Simulation summary

Formula, Space group, experimental value, Functional, ΔEf [eV per atom]
W9Fe2Cs3O30, "Cm, No. 8", -, r²SCAN+U, -2.18
TlLuC2O6, "C2/c, No. 15", -, PBE0, -1.99
PbK4O3, "P-1, No. 2", -, GGA-PBEsol, -1.24
Ag2ZnGeS4, I-42m, "Ag2ZnGeS4 (phase not stated): formation enthalpy -449.2 kJ/mol, or -0.582 eV/atom (298 K)", r²SCAN, -0.46
Ac3YLu4O12, "Pm, No. 6", -, r²SCAN, -3.76
Li2ZnSiS4, I-4, -, r²SCAN+rVV10, -1.17
beta-In2Se3, R-3m, In2Se3 (R3m): formation enthalpy -275.8 kJ/mol (recommended value from an assessment of experiments), GGA-PBE, -0.48
Mn2Ge3O8, "C2/m, No. 12", -, r²SCAN+U, -1.97
UPSe, "P4/nmm, No. 129", -, r²SCAN+rVV10, -1.29
Ir2ScLi5, "I-42d, No. 122", -, r²SCAN, -0.19
ScCs3Br4Cl2, "C2/c, No. 15", -, GGA-PBE, -1.93
Al4PtCe, "Cmcm, No. 63", -, r²SCAN, -0.78
CsTl4F5, I4, -, r²SCAN+rVV10, -2.05
Sc2Ti2MnPt5, Cmcm, -, r²SCAN, -1.03
CrBe4O5, "P42/mmc, No. 131", -, r²SCAN+U, -2.79
IrHgTe2Cl, "Pc, No. 7", -, r²SCAN+rVV10, -0.47
Cu2K2ClF5, "P4/mbm, No. 127", -, r²SCAN+rVV10, -2.22
Ruddlesden–Popper CdCs2Cl4, "I4/mmm, No. 139", "formation enthalpy -1326 kJ/mol (powder, 298.1 K, solution calorimetry)", GGA-PBE, -1.69
TlMn3O6, C2/m, -, r²SCAN+rVV10, -1.87
MgYCsTe3, "Cmcm, No. 63", -, r²SCAN+rVV10, -1.47
ThPt2Se4, "I41/a, No. 88", -, r²SCAN+rVV10, -1.02
ordered RbAlSe1.5S0.5, "C2/c, No. 15", -, HSEsol, -1.33
MnCoCu2S4, "I-4, No. 82", -, r²SCAN, -0.54
cubic InN, -, InN (P63mc): formation enthalpy -4.1 kcal/mol (298.15 K), r²SCAN+rVV10, -0.14